Calculated properties

Q: What does MACE-MPA-0 (machine-learned potential) give for Sn$_3$N$_4$ (I$\bar{4}$3d)?
A: The wavenumber of the lowest-lying optical phonon at the Brillouin zone centre (negative if imaginary) is 77.81 1/cm.

Task: estimate the SevenNet-l3i5 (machine-learned potential) result for CdNi$_3$O$_4$ (C2/m) (under +1.5% shear between [100] and [001]).
Answer: E$_{strain}$ 0.372 meV per atom and τ 0.793 GPa

Task: estimate the DFT (PBEsol) result for TaCrMo$_4$N$_6$ (P3m1).
Answer: DOS near E$_F$ (about ±0.4 eV) 0.533 states/eV per atom and maximum local spin moment 0.000 μ_B

Q: What does MACE-MPA-0 (machine-learned potential) give for RuCuAl$_2$ (Cmme) (under uniaxial strain of +2.4% in the [100] direction)?
A: The E$_{strain}$ is 6.710 meV per atom and the stress along the uniaxial loading direction (positive for tension) is 6.369 GPa.

Q: What does DFT (PBEsol) give for Y2ScBiO6 (R3)?
A: The volumetric mass density is 6.233 g/cm^3, the mean nearest-neighbor separation is 2.171 Å, the lattice parameter a is 5.714 Å, the c is 14.92 Å and the avg. NN distance at the Y site (6 neighbors) is 2.274 Å.

In experiments on unstrained BaZrO3 (cubic perovskite, Pm-3m), the highest zone-centre phonon is 516 cm⁻¹ (single crystal, infrared reflectivity with Kramers-Kronig analysis).
Q: What does DFT (PBE) give for cubic BaZrO3 (Pm-3m) (+2.4% biaxial strain in the (110) plane) (remark: without LO-TO splitting)?
A: The highest Γ-point phonon frequency is 459 1/cm.

Q: What does DFT (PBE) give for IrCoAl$_4$ (Cmmm)?
A: The DOS near E$_F$ (about ±0.2 eV) is 0.420 states/eV per atom.

Task: estimate the rev-vdW-DF2 result for Al$_3$Fe (Pm$\bar{3}$m) (remark: doubtful).
Answer: calculated E$_{gap}$ 0.0 eV